crystal & symmetry & case & theory & result & observed \\
\hline
InSbSe & Pnma, no. 62 & temperature: 300 & r²SCAN+rVV10 & κ_L,c(300 K) from DFT (r2SCAN) + phonon BTE 1.36 W/(m K) & - \\
CdZn3S4 & I-42m, no. 121 & temperature: 300 & r²SCAN+rVV10 & κ_L,c(300 K) from DFT (r2SCAN) + phonon BTE 12.04 W/(m K) & - \\
MgCdO2 & Pna2_1, no. 33 & temperature: 300 & r²SCAN & κ_L,c(300 K) from DFT (r2SCAN) + phonon BTE 12.00 W/(m K) & - \\
spinel zinc gallium oxide & - & temperature: 300 & r²SCAN & κ_L,c(300 K) from DFT (r2SCAN) + phonon BTE 23.80 W/(m K) & thermal conductivity = 22.1 W/(m K) (single crystal, 295 K, laser flash diffusivity) \\
Cd2ZnSe2S & Imm2, no. 44 & temperature: 300 & r²SCAN+rVV10 & κ_L,c(300 K) from DFT (r2SCAN) + phonon BTE 5.77 W/(m K) & - \\
AgMg2GaSe4 & Pmn21 & temperature: 300 & r²SCAN & κ_L,c(300 K) from DFT (r2SCAN) + phonon BTE 2.13 W/(m K) & - \\
YAlTeO6 & P312, no. 149 & temperature: 300 & r²SCAN & κ_L,c(300 K) from DFT (r2SCAN) + phonon BTE 10.94 W/(m K) & - \\
CdSiAsP & I2_12_12_1, no. 24 & - & r²SCAN & κ_L,c(300 K) from DFT (r2SCAN) + phonon BTE 8.37 W/(m K) & - \\
CuTaO3 & R-3c, no. 167 & temperature: 300 & r²SCAN & κ_L,c(300 K) from DFT (r2SCAN) + phonon BTE 4.72 W/(m K) & - \\
Cd5Se4S & R3m, no. 160 & temperature: 300 & r²SCAN & κ_L,c(300 K) from DFT (r2SCAN) + phonon BTE 6.82 W/(m K) & - \\
CaMg2F6 & P-31m, no. 162 & temperature: 300 & r²SCAN & κ_L,c(300 K) from DFT (r2SCAN) + phonon BTE 6.34 W/(m K) & - \\
ZnGeAsP & Cc & temperature: 300, grain: 20 & r²SCAN & κ_L,c(300 K) from DFT (r2SCAN) + phonon BTE 23.75 W/(m K) & - \\
In5As3S3 & Cm & temperature: 300 & r²SCAN & κ_L,c(300 K) from DFT (r2SCAN) + phonon BTE 7.47 W/(m K); increase in κ_L from natural abundance to isotopically pure at 300 K in r2SCAN 0.12 % & - \\
PbTi2O6 & P-31m, no. 162 & temperature: 300 & r²SCAN & κ_L,c(300 K) from DFT (r2SCAN) + phonon BTE 6.55 W/(m K) & - \\
In2Se2S & P6_1, no. 169 & temperature: 300 & r²SCAN & κ_L,c(300 K) from DFT (r2SCAN) + phonon BTE 1.39 W/(m K) & - \\
half-Heusler ScPtSb & F-43m & temperature: 300 & r²SCAN & κ_L,c(300 K) from DFT (r2SCAN) + phonon BTE 12.10 W/(m K); increase in κ_L from natural abundance to isotopically pure at 300 K in r2SCAN 0.6 % & - \\
AlSiCN & Pmn21 & temperature: 300 & r²SCAN & κ_L,c(300 K) from DFT (r2SCAN) + phonon BTE 234.51 W/(m K); increase in κ_L from natural abundance to isotopically pure at 300 K in r2SCAN 2.61 % & - \\
Ba2S3 & P2_1/c, no. 14 & temperature: 300, grain: 20 & r²SCAN & κ_L,c(300 K) from DFT (r2SCAN) + phonon BTE 0.79 W/(m K) & - \\
Mg3HgTe4 & R3m & temperature: 300 & r²SCAN+rVV10 & κ_L,c(300 K) from DFT (r2SCAN) + phonon BTE 1.30 W/(m K) & - \\
monoclinic Cu2SiS3 & Cc & temperature: 300 & r²SCAN & κ_L,c(300 K) from DFT (r2SCAN) + phonon BTE 4.58 W/(m K) & thermal conductivity = 1.2 W/(m K) (low-temperature allotrope, polycrystal, 298 K) \\
PbZrO4 & P2/c, no. 13 & temperature: 300, grain: 20 & r²SCAN & κ_L,c(300 K) from DFT (r2SCAN) + phonon BTE 10.37 W/(m K) & - \\
MgCdZn2Te4 & I-4, no. 82 & temperature: 300 & r²SCAN & κ_L,c(300 K) from DFT (r2SCAN) + phonon BTE 6.70 W/(m K) & - \\
Rb2ZrSi3O9 & P63/m & temperature: 300 & r²SCAN & κ_L,c(300 K) from DFT (r2SCAN) + phonon BTE 1.98 W/(m K) & - \\
InAsO3 & Pnma, no. 62 & temperature: 300 & r²SCAN & κ_L,c(300 K) from DFT (r2SCAN) + phonon BTE 8.60 W/(m K); increase in κ_L from natural abundance to isotopically pure at 300 K in r2SCAN 0.28 % & - \\